1. zirconium oxide (ZrO$_{2}$) (P4$_{2}$/nmc), (100)-plane biaxial strain: -2%: HLE17 calculated smallest direct gap 4.343 eV [measured: ZrO2 (tetragonal, P42/nmc): smallest direct gap 5.87 eV (film, nanostructure, 5 nm layers in Al2O3 nanolaminate, Al2O3 absorption subtracted, optical transmission and reflection)]
2. Mg$_{2}$Pb$_{3}$S$_{3}$Se$_{2}$ (R-3m), (10-10)-plane biaxial strain: +1%: DFT (PBEsol) volume 23.7 Å³/atom
3. PbMg$_{4}$SeTe$_{4}$ (I4/mmm): DFT (PBEsol) elastic Debye temperature 259.9 K
4. potassium cobalt sulfide (KCoS$_{2}$) (R3m): PBEsol+DMFT calculated band gap 0.88 eV
5. Ca$_{5}$SSe$_{4}$ (Immm): PET-OMat-S (machine-learned potential) (remark: without LO-TO splitting) highest zone-center phonon 257 cm-1
6. rubidium sodium mercury arsenide (Rb$_{2}$Na$_{2}$HgAs$_{2}$) (R-3m), at the lattice parameters of K$_{2}$Na$_{2}$HgAs$_{2}$: DFT (PBEsol) lowest optical phonon at the zone centre (negative if imaginary) 21.79 cm⁻¹
7. HgSnSe (Cmme), -1% biaxial strain in the (001) plane: rVV10 volume 28.1 Å³/atom
8. Ag$_{2}$AlBO$_{4}$ (I-4): hybrid DFT (HSE06) lattice constant a 4.839 Å, lattice constant c 7.446 Å, density 6.049 g/cm³, mean distance to the nearest neighbour 1.752 Å
9. magnesium zinc selenide (MgZn$_{3}$Se$_{4}$) (P3m1): DFT (r2SCAN) lowest optical phonon at the zone centre (negative if imaginary) 40.71 cm⁻¹, mean lattice thermal conductivity at 300 K 12.82 W/(m K), lattice thermal conductivity across the c axis at 300 K 13.95 W/(m K), mean lattice thermal conductivity at 300 K with a single isotope of each element 13.55 W/(m K)
10. intermetallic Ir$_{6}$Zn$_{3}$ZrAl$_{2}$ (Immm), (100)-plane biaxial strain: +1.5%: hybrid DFT (HSE06) density of states within about 0.4 eV of the Fermi level 0.179 states/eV per atom, energy relative to the unstrained cell 8.189 meV/atom, mean in-plane stress, positive in tension 5.984 GPa
11. gallium aluminum antimonide (Ga$_{4}$AlSb$_{5}$) (R3m): rMS-RPBEl calculated band gap 0.26 eV [measured: Al0.2Ga0.8Sb (alloy, F-43m): band gap 0.94 eV (300 K, cast ingot, p-type 8.6e17 to 2.8e18 cm-3, optical)]
12. intermetallic V$_{10}$InGa (C2/m), (100)-plane biaxial strain: +2%: optB86b-vdW density of states within about 0.4 eV of the Fermi level 1.099 states/eV per atom
13. cesium magnesium tin chloride (Cs$_{2}$MgSnCl$_{6}$) (Fm-3m): hybrid DFT (HSE06) lattice constant a 10.68 Å, density 3.386 g/cm³, mean distance to the nearest neighbour 2.803 Å
14. lanthanum gold silicide (LaAu$_{2}$Si$_{2}$) (I4/mmm): DFT (PBEsol) volume 19.1 Å³/atom [measured: volume 19.15 Å³/atom (diffraction)]
15. BeMgSn2As4 (I-4): hybrid DFT (HSE06) calculated band gap 1.24 eV
16. yttrium scandium aluminum nitride (YSc$_{2}$AlN$_{4}$) (R-3m), at 9 GPa: revM11 calculated band gap 6.69 eV
17. magnesium cadmium vanadium oxide (MgCdVO$_{4}$) (Cm): DFT (PBEsol) volume 12.2 Å³/atom
18. 3R-NbSe$_{2}$, (0001)-plane biaxial strain: +0.5%: DFT (LDA) calculated band gap 0.00 eV [measured: unstrained NbSe2 (2H, P63/mmc): band gap 0 eV (a metal, no gap)]
19. magnesium vanadium oxide (MgVO$_{3}$) (Cmcm): DFT (r2SCAN) volume 13.9 Å³/atom [measured: MgVO3 (Cmmm): volume 13.88 Å³/atom (diffraction)]
20. AgIn$_{2}$PSe$_{2}$ (I-4m2): optPBE-vdW bulk modulus 48 GPa
21. TaNb (Fd-3m): DFT (r2SCAN) lattice constant a 6.607 Å, density 12.61 g/cm³, mean distance to the nearest neighbour 2.861 Å
22. As$_{2}$SSe$_{2}$ (R-3m), (0001)-plane biaxial strain: -1.5%: r²SCAN+D3(BJ) volume 21.6 Å³/atom
23. Na2Pd3Se4 (Fmmm): DFT (r2SCAN) lattice constant a 5.889 Å, lattice constant b 11.56 Å, lattice constant c 12.16 Å, density 5.469 g/cm³, mean distance to the nearest neighbour 2.622 Å, mean distance from Pd to its 4 nearest neighbours 2.468 Å
24. GeO$_{2}$ (I-42d): r²SCAN+D3(BJ) volume 15.6 Å³/atom [measured: GeO2 (P42/mnm): volume 9.26 Å³/atom (diffraction)]
25. B$_{2}$NP (I-42d), uniaxially strained by -2% along [100]: DFT (PBEsol) (remark: without LO-TO splitting) highest zone-center phonon 941 cm-1
26. intermetallic RhAl$_{7}$ (P4/mmm): hybrid DFT (HSE06) lowest optical phonon at the zone centre (negative if imaginary) 67.32 cm⁻¹
27. CsRbLi4As2 (Pmm2): PBEsol+D3(BJ) electron effective mass 0.22 m_e
28. intermetallic Zr$_{2}$MgAl (Cmmm), at the lattice parameters of Zr$_{2}$ZnAl: DFT (PBEsol) mean distance to the nearest neighbour 2.929 Å, mean distance from the Mg site to its 12 nearest neighbours 2.959 Å
29. RbPbSbCl$_{6}$ (P312), at 1.5 GPa: hybrid DFT (HSE06) calculated band gap 3.76 eV
30. Zr$_{3}$Pd$_{2}$PtZn$_{3}$In$_{3}$ (Imm2): DFT (r2SCAN) mean distance from Pd to its 8 nearest neighbours 2.854 Å
31. tetradymite-type Bi2Te2Se (R-3m), +1.8% shear strain between [11-20] and [1-100]: HSE06+D3(BJ) calculated smallest direct gap 0.359 eV, energy relative to the unstrained cell 1.081 meV/atom, shear stress 0.626 GPa [measured: unstrained Bi2Te2Se (kawazulite, rhombohedral tetradymite-type, R-3m): band gap 0.3 eV (single crystal, 295 K, infrared reflectance with Kramers-Kronig analysis)]
32. Ge$_{2}$Sn$_{3}$ (R3m), (0001)-plane biaxial strain: +1.5%: PET-OMAD-S (machine-learned potential) (remark: without LO-TO splitting) highest zone-center phonon 219 cm-1